Computed values

orthorhombic CH₃Cl [#36], under 4.5 GPa pressure by HSE06+D3 → computed smallest direct gap 7.596 eV
monoclinic CH₇N₇O₄ [#7], biaxially strained by -3% in the (001) plane, cell otherwise fixed by HISS → computed smallest direct gap 4.150 eV
trigonal TaLaN₂O [#154] by DFT-r2SCAN → computed smallest direct gap 1.790 eV [expt.: TaLaN2O (alloy, Imma): band gap 2.0 eV (optical measurement)]
C5H4P2O3Se2 [P-1], at 2 GPa by r2SCAN+D4 → computed smallest direct gap 1.516 eV
Ge2SeTe, sheet by DFT (LDA) → computed smallest direct gap 0.660 eV
monoclinic CaSeO₃ [#14], (010) biaxial strain, ε = -1.5% by LAK → computed smallest direct gap 5.135 eV
tetragonal Cu₄La₄O₄SSe₃ [#99], +0.8% [110] uniaxial strain by evGW0@PBEsol → computed smallest direct gap 2.687 eV
monoclinic AlGa₂B₂As₅ [#8], (010) biaxial strain, ε = +1% by DFT-HSE06 → computed smallest direct gap 1.125 eV